First-principles data

[PET-OMAD-S (machine-learned potential)] tetragonal RbLiS (#129): shear modulus (Hill average) = 17.54 GPa, Young's modulus (Hill average) = 43.01 GPa, elastic constant C11 = 57.21 GPa, elastic constant C12 = 8.94 GPa, elastic constant C13 = 16.67 GPa, elastic constant C33 = 38.48 GPa
[PET-OMAD-S (machine-learned potential)] 3R-copper aluminum oxide, uniaxial strain ε = +1.5% along [11-20]: volume = 10.0 Å³/atom; vs experimental value: unstrained CuAlO2 (R-3m): volume 10.04 Å³/atom (diffraction)
[PET-MAD-S 1.6 (machine-learned potential)] Ti2CuAl (I4/mmm): lowest optical phonon at the zone centre (negative if imaginary) = 157.2 cm⁻¹
[PET-OMat-S (machine-learned potential)] trigonal TaNbC (#156), (1+1) SL: volume = 14.1 Å³/atom
[PBEsol] tetragonal BeO (beryllium oxide) (#136): transverse speed of sound in a polycrystal = 6.654 km/s, elastic Debye temperature = 1140 K; vs experimental value: BeO (P63mc): transverse speed of sound 7.3 km/s; BeO (wurtzite, P63mc): Debye temperature 1261.8 K (298 K, from elastic constants, Hill average of single-crystal constants, ultrasonic pulse)
[PW91] HfMoCP (P3m1): density of states within about 0.2 eV of the Fermi level = 0.457 states/eV per atom, mean Fermi velocity = 3.115 10⁵ m/s
[SevenNet-0 (machine-learned potential)] trigonal NiCuAl (#156): bulk modulus = 146 GPa
[PBEsol] BaCa2As2 (P-3m1): lowest optical phonon at the zone centre (negative if imaginary) = 75.63 cm⁻¹, mean lattice thermal conductivity at 300 K = 2.682 W/(m K), lattice thermal conductivity across the c axis at 300 K = 2.779 W/(m K), lattice thermal conductivity along the c axis at 300 K = 2.487 W/(m K), mean lattice thermal conductivity at 300 K with a single isotope of each element = 2.693 W/(m K)
[PBEsol] Ta2IrCu (I4/mmm): elastic constant C13 = 199.5 GPa, elastic constant C33 = 379.1 GPa, elastic constant C44 = 129.2 GPa, Drude plasma energy (mean over directions) = 5.716 eV, Drude plasma energy (in the basal plane) = 5.723 eV, Drude plasma energy (along c) = 5.702 eV
[GLLB-SC] rock-salt strontium oxide (#225), biaxial ε_∥ = +2.25%, (001) plane: calculated band gap = 6.76 eV; vs experimental value: unstrained SrO (Fm-3m): band gap 5.8 eV
[LDA] cubic NbWMoNi (#216): elastic constant C44 = 95.70 GPa, Poisson's ratio (Hill average) = 0.421
[PBEsol] CuPt-ordered InAlP2 (remark: without LO-TO splitting): top optical phonon = 419 cm-1